Simulation summary

We ran SCAN on Pd5NiTe6 (P-3m1) and found that its density of states within about 0.4 eV of the Fermi level is 0.544 states/eV per atom.
We ran DFT-PBE on MnFePdNiPt4 (Amm2) and found that its density of states within about 0.4 eV of the Fermi level is 0.825 states/eV per atom, its spin polarisation near the Fermi level is -15.81 %, its largest spin moment on one atom is 3.740 μB and its energy of mixing from MnFePdNi5 and MnFePdPt5 in the Amm2 structure is -25.20 meV/atom.
When the (110) surface of MgO (F-43m) (9.8 Å film) is calculated with AM05 (remark: doubtful: it includes the strain energy of another functional's geometry), the surface energy is 1.4 J/m2. In the lab, MgO (Fm-3m) shows a mean surface energy of 1 J/m² (298 K, in vacuum).
When an isolated sheet of ZrMoSe2Te2 (Pm) (2 ML) is calculated with DFT (LDA), the density of states within about 0.2 eV of the Fermi level is 0.553 states/eV per atom.
When a fluorine substitutional on oxygen (F_O) (next to 5 La, 2 O and 1 Sc) in La3ScO6 (Amm2) (doped with 8.33% fluorine) is calculated with DFT (r2SCAN), the lattice constant a is 3.903 Å, the lattice constant b is 9.532 Å, the lattice constant c is 8.537 Å, the mean distance from the doped site to its 8 nearest neighbours is 2.714 Å and the change in volume per atom is 1.202 %.
When a boron substitutional on germanium (B_Ge) in Si4GeC3 (P-43m) (sublattice concentration 1/4) is calculated with DFT-PBE (remark: doubtful), the density of states within about 0.4 eV of the Fermi level is 0.175 states/eV per atom.
When a neutral lithium interstitial (Li_i) in ordered Si0.5Ge0.5 (Imm2) (in-plane strain: -1.2% biaxial, plane: (110), cell size: 32 atoms, μ_Si at the Si-rich limit) is calculated with DFT-PBE, the formation energy is 0.5 eV.
We ran r2SCAN+D3(BJ) on zincblende BP (remark: doubtful: it includes the strain energy of another functional's geometry) and found that its formation energy is -0.5 eV/atom. Experimentally, BP (F-43m) has a formation enthalpy of -115 kJ/mol (give or take 0.024, from β-rhombohedral boron and white phosphorus, at 298 K, by fluorine combustion calorimetry).
We ran EAM (force field) on WMo6 (C2/m) and found that its volume is 16 Å³/atom.
We ran DFT-PBEsol on a selenium substitutional on chlorine (Se_Cl) (site 2 of 4) in KFeCl4 (P21/c) (sublattice concentration 1/16) and found that its substitution energy is 2.2 eV.
We ran DFT (LDA) on In3P2Sb(11-20) (P3m1) (slab thickness = 6.5 Å) (remark: doubtful: it includes the strain energy of another functional's geometry) and found that its surface energy is 0.7 J/m2.
When a neutral Al vacancy in Ru3Al (Fm-3m) (32-atom cell, Al-rich) is calculated with DFT (LDA), the formation energy is 3.0 eV.
When TiVSi4(010) (Amm2) (slab thickness = 3.5 Å) is calculated with rVV10, the density of states within about 0.2 eV of the Fermi level is 1.223 states/eV per atom.
We ran SevenNet-l3i5 (machine-learned potential) on TiGeO4 (Cmmm) and found that its formation energy is -2.3 eV/atom.
When MgSiN2 (R3m) is calculated with HSE06@PBE, the calculated band gap is 2.8 eV. Measurements on MgSiN2 (Pna21) find a band gap of 5.6 eV (X-ray emission and absorption).
When VCoSi (F-43m) is calculated with DFT-PBE, the bulk modulus is 193 GPa.
We ran DFT (LDA) on PbBi(001) (Fm-3m) (slab thickness = 16.0 Å) and found that its work function is 4.5 eV.
When L10 NiAu(110) (slab thickness = 4.2 Å) is calculated with DFT-PBE, the surface energy is 1.3 J/m2.
When full-Heusler VMn2Al(110) (slab thickness = 4.1 Å) is calculated with DFT-PBE (remark: doubtful: it includes the strain energy of another functional's geometry), the surface energy is 2.3 J/m2.
We ran HSE03 on FeCoSi2 (P21) (remark: doubtful: so small a gap may close between the k-points) and found that its calculated band gap is 0.1 eV.
We ran DFT (LDA) on a neutral Ni vacancy in D019 ZrNi3 (P63/mmc) (24-atom cell) and found that its density of states within about 0.4 eV of the Fermi level is 0.409 states/eV per atom.
When a neutral indium monovacancy (V_In) (site 1 of 2) in Y3ScIn4Al4N12 (P3m1) (24 atoms per supercell) is calculated with DFT-PBE (remark: doubtful: the moment doesn't fit the electron count, so bands are partly filled on this k-mesh), the net spin moment of the cell is 2.748 μB and the largest spin moment on one atom is 0.371 μB.
We ran DFT-PBE on D023-ZrGa3(100) (I4/mmm) (slab thickness = 6.0 Å) and found that its mean distance to the nearest neighbour is 2.744 Å, its distance between the film's outermost nuclei is 5.122 Å and its shortest distance between two atoms is 2.573 Å.
When an isolated sheet of PbS is calculated with DFT (r2SCAN), the ionization potential is 4.6 eV.
We ran vdW-DF-C09 on the (010) surface of WCrGe2Si2 (Amm2) (9.1 Å film) (remark: doubtful: it includes the strain energy of another functional's geometry) and found that its surface energy is 2.3 J/m2.
We ran DFT (r2SCAN) on Pt3NiAl4 (R3) (biaxially strained by -0.5% in the (0001) plane ({111} in cubic notation)) (remark: doubtful) and found that its density of states within about 0.4 eV of the Fermi level is 0.177 states/eV per atom.
When Sn8Ge4PbSi3 (P3m1) is calculated with PET-OMAD-S (machine-learned potential), the volume is 29 Å³/atom.
We ran DFT-PBEsol on CoCu3 (P4/mmm) and found that its lattice constant a is 2.473 Å, its lattice constant c is 7.314 Å, its density is 9.261 g/cm³, its mean distance to the nearest neighbour is 2.473 Å and its shortest distance between two atoms is 2.473 Å.
We ran DFT (LDA) on a zinc substitutional on aluminum (Zn_Al) in Ti3Al (P63/mmc) (sublattice concentration 1/6) (remark: doubtful: it includes the strain energy of another functional's geometry) and found that its substitution energy is 0.7 eV.
When a hafnium substitutional on zirconium (Hf_Zr) (site 2 of 2) in ordered ZrGe0.5Si0.5O4 (I-4) (sublattice concentration 1/4) is calculated with DFT-PBE (remark: doubtful), the substitution energy is -0.1 eV.
We ran DFT-PBE on NiRuSi4 (P4/mmm) and found that its density is 5.285 g/cm³, its mean distance to the nearest neighbour is 2.375 Å, its mean distance from Ni to its 8 nearest neighbours is 2.360 Å and its mean distance from Ru to its 8 nearest neighbours is 2.451 Å.
When AlNO4(100) (I-4) (slab thickness = 6.9 Å) is calculated with DFT-PBE, the surface energy is -0.6 J/m2.